compound  symmetry  system  theory  remark  result  lab value
CeH2P2O6  -  sheet  HSE06 hybrid DFT  -  computed maximum gap around the Fermi energy 3.456 eV; computed HOMO-LUMO gap 3.456 eV  -
SnGe2SSe2  P1, #1  neutral S_Se center (site 3 of 4), calculated in a cell of 36 atoms  HLE17  -  computed maximum gap around the Fermi energy 0.513 eV; computed HOMO-LUMO gap 0.513 eV  -
15R-silicon carbide  -  Cd_Si center (site 5 of 5), 1 out of 35  DD-RSH-CAM  doubtful: the run may have ended in a false, metastable or unconverged electronic or spin state  computed maximum gap around the Fermi energy 1.835 eV; computed HOMO-LUMO gap 0.000 eV; maximum local spin moment 0.354 μ_B  undoped SiC (15R, R3m): band gap 3.05 eV (indirect, exciton gap)
Cs2TlSb  P2_1/m, #11  -  HSE06 hybrid DFT  -  computed maximum gap around the Fermi energy 0.849 eV; computed HOMO-LUMO gap 0.849 eV  -
germanium disulfide  P4_2/nmc, #137  Si_Ge center, 1 out of 8  DD-PBE0  -  computed maximum gap around the Fermi energy 2.545 eV; computed HOMO-LUMO gap 2.545 eV  undoped GeS2 (phase not stated): band gap 3.4 eV
MgGeP2  I-42d  Pb substituting for Ge, 25% Pb  HSE06 hybrid DFT  -  computed maximum gap around the Fermi energy 1.779 eV; computed HOMO-LUMO gap 1.779 eV  undoped MgGeP2 (sphalerite, F-43m): band gap 2.0 eV
Cd2Zn4S3Te3  P3m1, #156  -  HSE06 hybrid DFT  -  computed maximum gap around the Fermi energy 0.809 eV; computed HOMO-LUMO gap 0.809 eV  -
Ca4BiTe2Br  I4/mmm  Sb substituting for Te, 1 in 10  HSE06 hybrid DFT  doubtful: the k-mesh, or the interpolation on it, may be too coarse  computed maximum gap around the Fermi energy 1.449 eV; net spin magnetisation per cell 1 μ_B; maximum local spin moment 0.133 μ_B  -
MnZnTi2O6  R3, #146  neutral v_O center (site 2 of 2), calculated in a cell of 40 atoms  HSE06 hybrid DFT  -  computed maximum gap around the Fermi energy 1.903 eV; computed HOMO-LUMO gap 1.903 eV; net spin magnetisation per cell 20 μ_B; maximum local spin moment 4.328 μ_B  -
YScAl2N4  R3m, #160  Zr_Y center, 1 out of 4  r²SCAN+rVV10  -  computed maximum gap around the Fermi energy 0.422 eV; computed HOMO-LUMO gap 0.000 eV  -
ilmenite-type ZnSnO3  R-3  Ti substituting for Sn, 1 in 8  DD-r²SCANH  -  computed maximum gap around the Fermi energy 4.637 eV; computed HOMO-LUMO gap 4.637 eV  undoped ZnSnO3 (R-3): band gap 3.7 eV (powder, optical absorption)
NaNbS6  Cc, #9  Te_S center (site 1 of 6), 1 out of 24  HISS  -  computed maximum gap around the Fermi energy 2.715 eV; computed HOMO-LUMO gap 2.715 eV  -